DFT results

At the DFT (PBEsol) level, orthorhombic Mg3La2Ag in No. 25 shows a density of states within about 0.4 eV of the Fermi level of 0.833 states/eV per atom. At the HSE06 hybrid DFT level, monoclinic Pd4AuSn in No. 5 shows a density of states within about 0.4 eV of the Fermi level of 0.338 states/eV per atom and a highest zone-centre vibration of the computed cell of 186.3 cm⁻¹. According to optB86b-vdW, tetragonal Zr2Ti3WC6 in No. 123 has a density of states within about 0.4 eV of the Fermi level of 0.300 states/eV per atom. According to DFT (PBEsol), orthorhombic Ti3Fe3Ir3InGa2 in No. 44 has a density of states within about 0.4 eV of the Fermi level of 0.399 states/eV per atom, a shear modulus (Hill average) of 107.0 GPa, a Young's modulus (Hill average) of 277.4 GPa, a highest zone-centre vibration of the computed cell of 300.3 cm⁻¹, an energy of mixing from TiFeIrGa and TiFeIrIn in the F-43m structure of 8.710 meV/atom and a Poisson's ratio (Hill average) of 0.297. At the HSE06 hybrid DFT level, FeCo5 in P-62m (remark: doubtful: the cell isn't fully relaxed) shows a density of states within about 0.4 eV of the Fermi level of 0.333 states/eV per atom, a spin polarisation near the Fermi level of -31.09 %, a largest spin moment on one atom of 3.258 μB and an energy of mixing from Co and Fe in the P63/mmc structure of -405.1 meV/atom. According to HSE12s+SOC, AlB2-type ZrB2 in P6/mmm has a density of states within about 0.4 eV of the Fermi level of 0.094 states/eV per atom. According to r2SCAN meta-GGA, orthorhombic ordered ZrNbAl0.75Ga0.25 in No. 38 has a density of states within about 0.4 eV of the Fermi level of 0.774 states/eV per atom. According to DFT (PBEsol), tetragonal MoCo6Ga in No. 123 has a density of states within about 0.4 eV of the Fermi level of 1.278 states/eV per atom, a shear modulus (Hill average) of 139.0 GPa, a Young's modulus (Hill average) of 354.7 GPa, an elastic constant C11 of 482.8 GPa, an elastic constant C12 of 98.73 GPa and an elastic constant C13 of 204.8 GPa. At the HSE06 hybrid DFT level, orthorhombic YAgGa2Al in No. 22 shows a density of states within about 0.4 eV of the Fermi level of 0.188 states/eV per atom. According to BEEF-vdW, hexagonal Hf2In in No. 194 has a density of states within about 0.4 eV of the Fermi level of 1.006 states/eV per atom and a highest zone-centre vibration of the computed cell of 172.8 cm⁻¹. At the HSE06 hybrid DFT level, Ti6Nb2VZn3 in Cmmm shows a density of states within about 0.4 eV of the Fermi level of 0.948 states/eV per atom. According to r2SCAN meta-GGA, rhombohedral Zr2FeZn3 in No. 166 has a density of states within about 0.4 eV of the Fermi level of 0.669 states/eV per atom and a largest spin moment on one atom of 2.661 μB. According to optPBE-vdW, TaWMo2Si8 in Pmmm has a density of states within about 0.4 eV of the Fermi level of 0.228 states/eV per atom. According to HSE06 hybrid DFT, monoclinic CdSnBiSb in No. 8 has a density of states within about 0.4 eV of the Fermi level of 0.214 states/eV per atom. According to r2SCAN meta-GGA, V3C2Si in P63/mmc has a density of states within about 0.4 eV of the Fermi level of 0.673 states/eV per atom. At the r2SCAN-L level, LaNi4Ge in Cmmm shows a density of states within about 0.4 eV of the Fermi level of 0.657 states/eV per atom. According to r2SCAN meta-GGA, tetragonal LaRu2SiGeN in No. 107 has a density of states within about 0.4 eV of the Fermi level of 0.399 states/eV per atom and a highest zone-centre vibration of the computed cell of 895.2 cm⁻¹. According to HSE06 hybrid DFT, orthorhombic Y2ZrP3 in No. 69 has a density of states within about 0.4 eV of the Fermi level of 0.227 states/eV per atom. According to DFT (PBEsol), tetragonal Nb2CoAl8 in No. 123 has a density of states within about 0.4 eV of the Fermi level of 0.523 states/eV per atom, a shear modulus (Hill average) of 76.46 GPa, a Young's modulus (Hill average) of 192.1 GPa, an elastic constant C11 of 215.6 GPa, an elastic constant C12 of 81.78 GPa and an elastic constant C13 of 89.07 GPa. At the WC level, theta-manganese mononitride in No. 139 shows a density of states within about 0.4 eV of the Fermi level of 0.451 states/eV per atom and a largest spin moment on one atom of 3.063 μB. As measured, MnN (theta-MnN, tetragonally distorted NaCl type, I4/mmm) has an ordered moment of 3.3 μB (for Mn, 300 K, neutron powder diffraction). At the DFT (PBEsol) level, monoclinic Na4Ni3Pd3 in No. 8 shows a density of states within about 0.4 eV of the Fermi level of 1.080 states/eV per atom, a spin polarisation near the Fermi level of -43.30 %, a shear modulus (Hill average) of 23.13 GPa, a Young's modulus (Hill average) of 61.08 GPa, a highest zone-centre vibration of the computed cell of 302.1 cm⁻¹ and a largest spin moment on one atom of 0.564 μB. According to HSEsol, trigonal Nb5VC6 in No. 164 has a density of states within about 0.4 eV of the Fermi level of 0.320 states/eV per atom. At the PBEsol+D3(BJ) level, triclinic Au2Cu in No. 2 shows a density of states within about 0.4 eV of the Fermi level of 0.283 states/eV per atom. According to r2SCAN meta-GGA, orthorhombic Y2ScRh3Ni3In3 in No. 44 (+1% (010) biaxial strain, out-of-plane dimension fixed) has a density of states within about 0.4 eV of the Fermi level of 0.647 states/eV per atom, an energy relative to the unstrained cell of 3.088 meV/atom and a mean in-plane stress, positive in tension of 2.773 GPa.